Calculated properties

- trigonal Sn3TiHfS5Se5 (P3m1, no. 156), -2.25% biaxial strain parallel to (0001), zero out-of-plane strain: PBE0 calculated direct gap E_g,dir 1.265 eV
- cubic BiTiBaKO6 (F-43m, no. 216), at 12 GPa: hybrid DFT (HSE06) calculated direct gap E_g,dir 2.470 eV
- AgCs2SbBr6 double perovskite (Fm-3m, no. 225): HSE06@PBE calculated direct gap E_g,dir 2.712 eV
- trigonal ordered In0.5Al0.5Sb0.5As0.5 (P3m1, no. 156): PBE0 calculated direct gap E_g,dir 0.842 eV
- Sn2Ge3SiN8 (C2/m), +1.6% uniaxial strain along [100], other dimensions held: HSE06@PBE calculated direct gap E_g,dir 2.046 eV
- monoclinic Zn3S2Se (Cm, no. 8): hybrid DFT (HSE06) calculated direct gap E_g,dir 2.897 eV
- hexagonal AlInO3 (P63/mmc, no. 194): r²SCAN+rVV10 calculated direct gap E_g,dir 3.026 eV
- Mg4Te3S (Cm): HSE06@PBE calculated direct gap E_g,dir 2.640 eV
- monoclinic InSe (C2/m), +0.75% uniaxial strain along [010]: DFT (LDA) calculated direct gap E_g,dir 0.834 eV [measured: unstrained InSe (rhombohedral, R3m): smallest direct gap 1.35 eV]
- orthorhombic Zr2PbBaO6 (Pmm2, no. 25), (100) in-plane biaxial strain of +1.5%: DFT (PBE) calculated direct gap E_g,dir 3.557 eV
- CuAu-ordered Ga0.5Al0.5N, -3% uniaxial deformation along [001], cell otherwise fixed: hybrid DFT (HSE06) calculated direct gap E_g,dir 4.428 eV
- orthorhombic ordered Hf0.25Zr0.25Ti0.5O2 (Pmmm, no. 47): DFT (PBE) calculated direct gap E_g,dir 1.914 eV
- Ga5AlAs6 (C222), +2% biaxial strain in the (001) plane, other dimensions held: DFT (PBE) (remark: doubtful: the gap is so narrow that the bands may be crossed or inverted) calculated direct gap E_g,dir 0.052 eV
- orthorhombic In3P2As (Imm2, no. 44): GW (G0W0 from PBE) calculated direct gap E_g,dir 0.967 eV
- Cd2SeS (P-4m2), +2% uniaxial strain along [100], other dimensions held: PBE0@PBE calculated direct gap E_g,dir 2.269 eV
- Ga3P2Sb (I-4m2), -1.5% biaxial strain in the (110) plane: HSE06@PBE calculated direct gap E_g,dir 1.165 eV [measured: Ga3P2Sb (alloy, F-43m): band gap 1.7 eV (film, spectroscopic ellipsometry)]